Simulation summary

With r²SCAN+D3(BJ)-ATM, we obtain for orthorhombic ordered Mg₀.₂Zn₀.₈S (space group Imm2) a computed band gap of 2.95 eV.
Calculations on the (010) surface plane of orthorhombic ordered TaAs₀.₅P₀.₅ (space group Imm2) (3.4-Å-thick slab) with PBE (remark: doubtful: the gap is so narrow that the bands may be crossed or inverted) yield a computed band gap of 0.07 eV.
With PBE, we obtain for trigonal Al₂InGa₃As₆ (space group P31m) a computed band gap of 0.48 eV.
With r²SCAN+rVV10, we obtain for the (101̄0) surface plane of trigonal Cu₂InAlO₄ (space group P3̄m1) (10.8-Å-thick slab) a computed band gap of 0.65 eV.
With optB86b-vdW, we obtain for the (010) surface of W2Si3Ge (space group Amm2) (4.6 Å film) a computed band gap of 0.00 eV.
Calculations on tetragonal rubidium niobate (space group P4mm) with HSE06@PBE yield a computed band gap of 3.59 eV.
Calculations on trigonal NbMo₂ (space group P3̄m1) with MS2 yield a computed band gap of 0.00 eV.
With PBE, we obtain for the (100) surface of LaCuAl3 (space group I4mm) (6.5 Å film) a computed band gap of 0.00 eV.
Calculations on cubic CaMg₃O₄ (space group Pm3̄m) with PBE yield a computed band gap of 3.42 eV.
Calculations on an isolated sheet of AlIn₄GaTe₃Se₃ with PBEsol yield a computed band gap of 1.69 eV.
Calculations on N-phase sodium niobate with PBE0 yield a computed band gap of 4.84 eV. When NaNbO3 (Pbcm) is measured, the optical gap is 3.5 eV (at an unstated temperature, by electron energy-loss spectroscopy, on a polycrystal).
Calculations on In3Al2GaZn3O12 (space group Cm) with PBE0@PBE yield a computed band gap of 4.13 eV.